Simulation summary

CaYZn4 (space group Immm) / DFT (PBEsol) / incompressibility 62 GPa
rhombohedral ordered AlSb₀.₇₅As₀.₂₅ (space group R-3m), pressurized to 4.5 GPa / DFT (PBEsol) / density of states N(E) averaged over approximately EF ± 0.2 eV 0.387 states/eV per atom
orthorhombic AsCa₂MgP (space group Cmc2₁), (010)-plane biaxial strain: +1.6% / DFT (PBEsol) / εs 17
tetragonal InLaZn₃ (space group I4mm) / optB88-vdW / incompressibility 70 GPa
tetragonal Hg₂SeTe₃Zn₂ (space group P-4m2) / BEEF-vdW / lowest zone-centre optic mode frequency (negative when imaginary) 12.05 1/cm
orthorhombic GeLi₂S₃ (space group Imm2) / HSE06 hybrid DFT / lowest zone-centre optic mode frequency (negative when imaginary) 94.91 1/cm
orthorhombic Al₄CuPtRu₂ (space group C222) / MACE-MPA-0 (machine-learned potential) / formation energy from the elements -0.6 eV atom⁻¹
orthorhombic AlTa (space group Immm) / optB88-vdW / density of states N(E) averaged over approximately EF ± 0.2 eV 0.691 states/eV per atom / mean Fermi velocity ⟨vF⟩ 4.601 10⁵ m/s
ZnCuAl (space group Ama2) / DFT (PBEsol) / lowest zone-centre optic mode frequency (negative when imaginary) 69.79 1/cm / electron-phonon coupling strength λ 0.207 / electron mean free path λ (300 K) 19.38 nm
monoclinic BaCaNi (space group P2₁/m) / DFT-LDA / lowest zone-centre optic mode frequency (negative when imaginary) 52.83 1/cm
tetragonal AuNb₄ (space group I4/m) / HSE06 hybrid DFT (remark: without LO-TO splitting) / ω_max(Γ) 235 1/cm
MgHf3N (space group Pm-3m) / LAK / formation energy from the elements -0.7 eV atom⁻¹
monoclinic Al₂Au₂SSe₃ (space group Pm) / PET-MAD-S 1.6+D3(BJ) (machine-learned potential) (remark: without LO-TO splitting) / ω_max(Γ) 476 1/cm
cubic MoNbTa₂ (space group F-43m), constrained to the NbW₂Mo lattice / HISS / density of states N(E) averaged over approximately EF ± 0.2 eV 0.830 states/eV per atom
Sc3YO6 (space group P3m1) / DFT (PBEsol) / lowest zone-centre optic mode frequency (negative when imaginary) 95.29 1/cm
HgBeZn2S2Se2 (space group P2) / HSE06 hybrid DFT / a-axis length 5.481 angstrom / unit-cell parameter b 5.568 angstrom / c 5.571 angstrom / D_calc 5.494 g cm⁻³ / average nearest-neighbor distance ⟨dNN⟩ 2.288 angstrom / lattice parameter β (conventional cell) 90.63 degrees
Al2C (space group P63/mmc) / DFT (PBEsol) (remark: without LO-TO splitting) / ω_max(Γ) 655 1/cm
tetragonal IrPt₃Si₂ (space group P-4m2) / PET-MAD-S 1.6 (machine-learned potential) / Voigt–Reuss–Hill shear modulus 88.77 GPa / E_VRH 233.9 GPa / Poisson's ratio νH in the Hill approximation 0.317 / polycrystalline longitudinal elastic wave velocity vl 4.670 km/s / polycrystalline transverse sound velocity 2.415 km/s / ΘD (elastic) 325.2 K
rhombohedral AsGdOZn (space group R-3m) / DFT (PBEsol) / D_calc 7.498 g cm⁻³ / average nearest-neighbor distance ⟨dNN⟩ 2.342 angstrom / a-axis length 3.950 angstrom / c 30.83 angstrom / Gd-site bond length averaged over the 4 nearest neighbours 2.322 angstrom
orthorhombic AuInSTe (space group I2₁2₁2₁) / PBEsol+D3(BJ) (remark: doubtful: it relaxed to a cell whose proportions differ from the given one's by over 8%) / atomic volume 27 Å³ per atom
tetragonal CdGeN₂ (space group I-42d), (001)-plane biaxial strain: +1.6% / DFT (PBEsol) / calculated minimum vertical band gap 0.753 eV
AlGa2P2Sb (space group Cm), +2% biaxial strain in the (100) plane, other dimensions held / TPSSh / calculated electronic band gap 1.4 eV
Sc2ZrZnCu2Al3 (space group Amm2) / PET-OMat-S (machine-learned potential) / lowest zone-centre optic mode frequency (negative when imaginary) 123.3 1/cm
6H-SiC (space group P63mc) / r2SCAN meta-GGA / lowest zone-centre optic mode frequency (negative when imaginary) 146.9 1/cm / direction-averaged optical dielectric constant 6.608 / isotropically averaged refractive index n(λ → ∞) 2.571 / extraordinary minus ordinary refractive index 0.039; vs expt.: electronic permittivity 6.7 (6H, 300 K), refractive index 2.67 (α, 6H), size of the birefringence 0.043 (6-layer polytype, at 589 nm, Thibault's sodium-light value)
In2Ga2SSe3 (space group Pm) / rVV10 / formation energy from the elements -0.5 eV atom⁻¹
monoclinic CaO₆V₂ (space group C2/m) / DFT (PBEsol) / Ca-site bond length averaged over the 6 nearest neighbours 2.329 angstrom
NiAs-type PtSn (space group P63/mmc), +0.8% biaxial strain in the (11-20) plane / r2SCAN meta-GGA / density of states N(E) averaged over approximately EF ± 0.2 eV 0.353 states/eV per atom / mean Fermi velocity ⟨vF⟩ 10.12 10⁵ m/s / strain energy 1.593 meV/atom / mean in-plane stress σ∥ (positive = tensile) 1.537 GPa
Heusler Pd₂SnTi (space group Fm-3m) / HSE06 hybrid DFT / density of states N(E) averaged over approximately EF ± 0.2 eV 0.388 states/eV per atom / mean Fermi velocity ⟨vF⟩ 5.989 10⁵ m/s
AlB4N5 (space group R3m) / r2SCAN meta-GGA / harmonic average of the effective mass of holes over crystal directions 0.931 m₀
orthorhombic HfO₈Si₂Sn (space group Cmm2) / DFT (PBEsol) / electron effective mass m* 0.36 m₀
Mg3BN3 (space group P4/mmm) / DFT-LDA / atomic volume 11 Å³ per atom; vs expt.: Mg3BN3 (P63/mmc): volume 12.46 Å³/atom (diffraction)
tetragonal BaGe₂RhSn (space group I4mm) / MACE-MPA-0 (machine-learned potential) (remark: without LO-TO splitting) / ω_max(Γ) 183 1/cm